Computed values

According to optB86b-vdW, yttrium tetraboride (YB₄) (P4/mbm) has a lattice parameter a of 7.093 angstrom and a c of 4.013 angstrom. As measured, it has a = 7.111, c = 4.017 Å.

At the hybrid DFT (HSE06) level, CsCeCdSe₃ (Cmcm) shows a lattice parameter a of 4.433 angstrom, a cell parameter along the b axis of 16.178 angstrom and a c of 11.539 angstrom. When it is measured, a = 4.388, b = 15.758, c = 11.424 Å (153 K, diffraction, on the paper's own axes).

According to DFT (r2SCAN), CoF2 (P42/mnm) has a lattice parameter a of 4.664 angstrom and a c of 3.186 angstrom. As measured, CoF2 (P42/mnm) has a = 4.69, c = 3.19 Å (rutile).

According to r2SCAN+rVV10, 1T-stannic sulfide has a lattice parameter a of 3.661 angstrom and a c of 5.965 angstrom. When it is measured, a = 3.67 Å (CdI2-type layered, single crystal, HRTEM).

According to DFT (PBE), Ti3GeC2 (P63/mmc) has a lattice parameter a of 3.096 angstrom and a c of 17.899 angstrom. Measurements on it find a = 3.09, c = 17.764 Å (powder X-ray diffraction).

At the DFT (LDA) level, La₃Se₄ (I4̄3d) shows a lattice parameter a of 8.878 angstrom. As measured, La3Se4 (I-43d) has a = 9.048 Å (diffraction).

At the SCAN level, cubic perovskite potassium tantalum oxide shows a lattice parameter a of 3.978 angstrom. Experiment gives it a = 3.98 Å (cubic).

At the BEEF-vdW level, Ru₃Sn₇ (Im3̄m) shows a lattice parameter a of 9.524 angstrom. Measurements on it find a = 9.35 Å (D8f).

According to PBE+D3, Rb2CuVS4 (Fddd) has a lattice parameter a of 5.394 angstrom, a cell parameter along the b axis of 13.205 angstrom and a c of 23.121 angstrom. Measurements on it find a = 5.448, b = 13.31, c = 23.431 Å (293 K, diffraction, on the paper's own axes).

At the rVV10 level, alpha-Fe2O3 (R-3c) shows a lattice parameter a of 5.028 angstrom and a c of 13.882 angstrom. In the lab, Fe2O3 (R-3c) shows a = 5.034, c = 13.75 Å (hematite (α, corundum)).

At the revPBE level, PbB4O7 (Pmn21) shows a lattice parameter a of 11.045 angstrom, a cell parameter along the b axis of 4.533 angstrom and a c of 4.322 angstrom. Measurements on it find a = 10.86, b = 4.463, c = 4.251 Å (293 K, diffraction, on the paper's own axes).

According to RPBE, B33 HfPt has a lattice parameter a of 3.425 angstrom, a cell parameter along the b axis of 10.425 angstrom and a c of 4.337 angstrom.